Simulation summary

Crystal	Space group	Case	lab value	Method	Mean atomic volume [Å3/atom]
PtAuIn2	P-3m1	-	-	rSCAN	21.5
TaTi2N3	P31m	-	-	PBEsol	12.2
CTe2	Pa-3	-	-	PBEsol+D3(BJ)	28.6
Na2LiMoF6	Fm-3m	-	-	MS0	12.6
Ta2AgPdAl2	C2/m	-	-	r²SCAN	15.9
Y2PtAg	Fm-3m	-	-	r2SCAN+SOC	22.2
Zr6N2O	P-31m	-	-	r²SCAN	16.3
SnCd3SSe3	R3m	-	-	PBEsol	22.5
Nb2IrCo5	Amm2	-	-	rMS-RPBEl	12.3
ZrAuGaSn	P-1	-	-	MS-PBEl	19.1
ZrRuAl2	F-43m	-	-	r²SCAN	15.9
CsRb2K2H5	C2/m	-	-	LDA	22.6
ordered LiVSe0.5S2.5	P1	-	-	r²SCAN	23.0
SnSi2Ge3N8	Pm	-	-	PET-OMAD-S+D3(BJ) (machine-learned potential)	12.1
MgGeP2	I-42d	-	-	r2SCAN-L	21.9
TiMoS3Se	P3m1	+0.75% uniaxial strain parallel to [11-20]	-	BEEF-vdW	20.8
Sc2TiB6	P6/mmm	-	-	LDA	9.1
Ca4MgTe2S3	Imm2	-	-	HSE06	25.8
ordered Pb2SnSe0.5S0.5Te2	C2	-	-	r2SCAN+rVV10	31.2
InPbTe	R-3m	-	-	LDA	35.5
Sc9Hf2Zr	Immm	-	-	PBEsol	22.7
ordered Mg0.25Hg0.75Te	P-43m	-	-	HSE06	34.9
ordered Sn0.4Ge0.6Se0.4Te0.6	Cm	-	-	PET-OMat-S (machine-learned potential)	28.7
C15 LaRh2	Fd-3m	-	volume = 18.49 Å³/atom (diffraction)	HSE06	18.4
ordered Ga0.5Al0.5As0.75Sb0.25	Cmm2	+2% uniaxial strain parallel to [010]	-	HSE06	24.7
CuAlSe2	P42/m	+1.5% isotropic strain within the (001) plane	unstrained CuAlSe2 (I-42d): volume = 21.54 Å³/atom (diffraction)	r2SCANh	27.2
KHg2BSe2S2	Pmn21	-	-	SevenNet-l3i5 (machine-learned potential)	25.0
Hf2ZrMoSi2	Fmm2	-	-	r²SCAN	17.5
Ba2LaTaO6	R-3	+0.8% uniaxial strain parallel to [1-100]	-	PBEsol	15.9
Pb3ZnSe2Te2	R3m	-	-	PET-MAD-S 1.6 (machine-learned potential)	30.5
Ga3P2As	C222	-	-	r²SCAN	21.0
ordered Ta0.75Nb1.25Mo	I4/mmm	-	-	PBEsol	16.7